Calculated properties

Within DFT-HSE06, Al2C2Cr3Nb in No. 156 ((0001)-plane biaxial strain: -3%, cell clamped out of plane) is found to have a computed band gap of 0.0 eV.
Within DFT-r2SCAN, L12 CoPt3 ((110)-plane biaxial strain: +2%, cell clamped out of plane) is found to have a computed band gap of 0.0 eV.
Within DFT-PBEsol, AlIr6Mg5 in No. 71 is found to have a computed band gap of 0.0 eV.
Within HSEsol, As3Mg2PPt10 in No. 5 (in the Mg2Ni10As3P lattice) is found to have a computed band gap of 0.0 eV.
Ge2HfO8Ti in No. 44 ((001)-plane biaxial strain: +1.5%, cell clamped out of plane) was studied in DFT-PBEsol, where its computed band gap equals 1.5 eV.
PtSn4 in No. 68 (+0.5% uniaxial deformation along [100]) was studied in DFT-r2SCAN, where its computed band gap equals 0.0 eV. As measured, unstrained PtSn4 (orthorhombic PtSn4 type, Ccce) has a band gap of 0 eV (metallic, no gap).
GeO5Sc2 in No. 15 (-1% uniaxial deformation along [010]) was studied in r2SCAN+rVV10, where its computed band gap equals 5.0 eV.
PbPd2 in No. 194 ((0001)-plane biaxial strain: +2%, cell clamped out of plane) was studied in MS-B86bl, where its computed band gap equals 0.0 eV.
Within DFT-r2SCAN, Mo3Se6TaTe2 in No. 8 (-1% uniaxial deformation along [100]) is found to have a computed band gap of 0.0 eV.
C3H5N3O8 in No. 36 (biaxially strained by -1.5% in the (001) plane) was studied in revPBE0, where its computed band gap equals 6.4 eV.
L12 FePd3 in No. 221 ([110] axis strained by -2.4%, remaining dimensions unchanged) was studied in HISS, where its computed band gap equals 0.0 eV. Measurements on unstrained FePd3 (Pm-3m) find a band gap of 0 eV (a metal, no gap).
Within CAM-B3LYP, HgZn4SeTe4 in Cm is found to have a computed band gap of 4.1 eV.